First-principles data

M'-LuTaO4, under biaxial strain of +1% in the (100) plane
functional: BEEF-vdW
hole mass (harmonic mean over directions): 2.255 m_e

ordered InBr0.8I0.2 (#12), [001]–[010] shear strain: +3.6%
functional: TASK
calculated band gap: 2.50 eV

In5N2As2Sb (#160), ε_[0001] = +2%, uniaxial
functional: DFT (PBEsol)
volume: 23.9 Å³/atom

PtNi2Si6 (#139)
functional: DFT (LDA)
density of states within about 0.2 eV of the Fermi level: 0.304 states/eV per atom

Ca3ZnO (#221), under biaxial strain of +1% in the (110) plane
functional: DFT (r2SCAN)
density of states within about 0.2 eV of the Fermi level: 0.553 states/eV per atom
energy relative to the unstrained cell: 1.485 meV/atom
mean in-plane stress, positive in tension: 1.077 GPa

rock-salt TlCl, +2% (110) biaxial strain, out-of-plane dimension fixed
functional: DD-r²SCANH
calculated band gap: 3.83 eV
measured: unstrained TlCl (cubic, Pm-3m): band gap = 3.2 eV

ScCrO4 (#141), input cell in Fddd, No. 70
functional: MACE-MPA-0 (machine-learned potential)
volume: 12.1 Å³/atom

CdB2O4 (I4/m), -3.6% uniaxial strain along [001], other dimensions held
functional: GW (G0W0 from r²SCAN)
calculated band gap: 4.87 eV

Cu2HgGeSe2Te2 (Amm2), +2.4% uniaxial strain along [100]
functional: DFT (PBEsol)
energy relative to the unstrained cell: 2.424 meV/atom
uniaxial stress, positive in tension: 1.290 GPa

TiCrFe2Ir2Al2 (P-4m2)
functional: SevenNet-l3i5 (machine-learned potential)
remark: not the ground state
volume: 13.1 Å³/atom

ordered SnS1.5Se0.5, ultrathin sheet
functional: DFT (LDA)
ionization potential: 6.49 eV

SnC2N2Se2 (P-1)
functional: GW (G0W0 from r²SCAN)
calculated smallest direct gap: 3.553 eV

NiPt6In (#123), under biaxial strain of +2% in the (100) plane
functional: MGGAC
density of states within about 0.2 eV of the Fermi level: 1.209 states/eV per atom

RuAg2Cu3 (P3m1)
functional: DFT (PBEsol)
remark: doubtful
largest spin moment on one atom: 0.411 μB

MnS2 (#186), -3.6% (0001) biaxial strain, out-of-plane dimension fixed
functional: hybrid DFT (HSE06)
calculated band gap: 0.00 eV
measured: unstrained MnS2 (Pa-3): band gap = 2.0 eV (approximate value quoted from Zhou et al.)

Mo4CrMn3 (#123), under biaxial strain of +2% in the (001) plane
functional: mBEEF
remark: doubtful
density of states within about 0.2 eV of the Fermi level: 0.914 states/eV per atom
spin polarisation near the Fermi level: 37.41 %
largest spin moment on one atom: 2.934 μB